| crystal | symmetry | theory | V/N [A^3/atom] | expt. |
|---|---|---|---|---|
| YC2 | C2/m | HSE12+SOC | 13.1 | YC2 (I4/mmm): volume 13.95 Å³/atom (diffraction) |